Calculated properties

Calculations on IrPS in P213, #198 (under uniaxial strain of +1.2% in the [001] direction) with SevenNet-0 (machine-learned potential) yield a total energy per atom referenced to zero strain of 1.023 meV per atom and a tension-positive uniaxial stress of 1.771 GPa.
Calculations on ZnBaO2 in Cmcm, #63 (biaxially strained by -1% in the (010) plane) with r²SCAN yield a total (electronic + ionic) dielectric constant of 16.
Calculations on Ag3InAu4Sr4 in P1, #1 with r²SCAN yield a DOS near EF (about ±0.4 eV) of 0.436 states/eV per atom, a polycrystalline shear modulus in the Voigt-Reuss-Hill approximation of 18.41 GPa, a polycrystalline Young's modulus (Hill) of 49.65 GPa, a highest zone-center phonon frequency of the computed cell of 147.8 1/cm, a SrAuAg–SrAuIn mixing energy (C2/m endmembers as reference) of 12.48 meV per atom and a Poisson's ratio νH in the Hill approximation of 0.349.
With HSE, we obtain for CoPd3Si8 in Pm-3m a DOS near EF (about ±0.4 eV) of 0.170 states/eV per atom.
With r²SCAN, we obtain for AlSb2O4Br in P4/mmm, #123 a directionally averaged hole effective mass (harmonic mean) of 0.689 m_0 and a median ħω of optical transitions of 6.115 eV.
With WC, we obtain for BaAgAl2Si in Imm2 (on the lattice of BaMgAl2Si) a DOS near EF (about ±0.2 eV) of 0.321 states/eV per atom.
Calculations on Cd2Mg4TeSe5 in P1, #1 (under uniaxial strain of +1% in the [001] direction) with GGA-PBEsol yield a cell parameter a of 7.427 Å, a length of lattice vector b of 7.396 Å, a c of 7.504 Å, a ρ_calc of 4.187 g/cm³, an average nearest-neighbor distance of 2.597 Å and a shortest Mg–X distance (X in the first shell) of 2.560 Å.
Calculations on BaSr2SnO in P4/mmm with SevenNet-0 (machine-learned potential) yield a bulk modulus B0 of 42 GPa.
With r²SCAN, we obtain for Au2Te2Se in C2/m (remark: without LO-TO splitting) a maximum zone-center phonon frequency (no LO-TO splitting) of 127 1/cm.
With GGA-PBEsol, we obtain for LiBiF6 in P312 (remark: without LO-TO splitting) a maximum zone-center phonon frequency (no LO-TO splitting) of 536 1/cm.
With GGA-PBEsol, we obtain for Lu2O3 in Pnma, #62 a lowest zone-centre optic mode frequency (negative when imaginary) of 57.17 1/cm, an orientationally averaged electronic relative permittivity εr,∞ of 5.000 and a static refractive index n(0) averaged over directions of 2.236. Measurements on Lu2O3 (Ia-3) find an electronic permittivity of 4 and a refractive index of 1.9.
With SevenNet-l3i5+D3(BJ) (machine-learned potential), we obtain for GeSe2 in C2221, #20 an average volume per atom of 29 Å³ per atom.
With r²SCAN, we obtain for alpha-Ga2O3 in R-3c (-3.6% biaxial strain in the (10-10) plane, other dimensions held) a total (electronic + ionic) dielectric constant of 12. Experiment gives Ga2O3 (alpha, corundum, R-3c) a static permittivity of 18.01 (film, along c, 300 K, infrared ellipsometry with LST relation).
With r2SCAN+rVV10, we obtain for AlBN2 in Pm, #6 (biaxially strained by +1.2% in the (100) plane) a calculated bandgap energy of 1.9 eV.
With HISS, we obtain for AlCoIrTa in R3m, #160 a largest atomic spin magnetic moment of 1.854 Bohr magnetons.
With GGA-PBEsol, we obtain for Pd3TiSc2 in Cmmm, #65 a DOS near EF (about ±0.2 eV) of 0.912 states/eV per atom.